{"formula": "Ca2Ga2TeO8", "sg": "C2/m", "xc": "hybrid DFT (HSE06)", "calculated bandgap energy [eV]": 4.2}
{"formula": "ScBr2Cl", "sg": "C2/m", "xc": "r²SCAN+D4", "bulk elastic modulus [GPa]": 19}
{"formula": "LiAlTa2O5 (lithium aluminum tantalum oxide)", "sg": "P-6c2", "xc": "DFT (r2SCAN)", "cell volume per atom [Å³/atom]": 10}
{"formula": "indium oxide", "sg": "C2/m", "observed": "In2O3 (R-3c): volume = 12.61 Å³/atom (diffraction)", "xc": "DFT (r2SCAN)", "cell volume per atom [Å³/atom]": 13}